{"compound": "Li3BiTe4", "space_group": "I4/mmm", "method": "r²SCAN", "volume [Å³ per atom]": 27.3}
{"compound": "ordered Cu5Al0.5In0.5", "space_group": "P-62m", "method": "vdW-DF-cx", "volume [Å³ per atom]": 12.2}
{"compound": "W2Ir4CuNi", "space_group": "P4/nmm", "method": "MACE-MPA-0 (machine-learned potential)", "volume [Å³ per atom]": 14.1}
{"compound": "MgCdS2", "space_group": "P4/mmm", "method": "SCAN", "volume [Å³ per atom]": 19.0}
{"compound": "FeIn2SnO6", "space_group": "R-3", "system": "no spin", "method": "PBEsol", "volume [Å³ per atom]": 11.4}
{"compound": "fluorite-type PtSn2", "system": "(111) plane strained biaxially by -0.75%", "experiment": "unstrained PtSn2 (Fm-3m): volume 22.19 Å³/atom (diffraction)", "method": "HSE06", "volume [Å³ per atom]": 22.4}
{"compound": "Re2Ti2S3Te5", "space_group": "P3m1", "method": "r2SCAN+rVV10", "volume [Å³ per atom]": 23.4}
{"compound": "Sc6MgZnO2", "space_group": "Fm-3m", "method": "r²SCAN", "volume [Å³ per atom]": 17.2}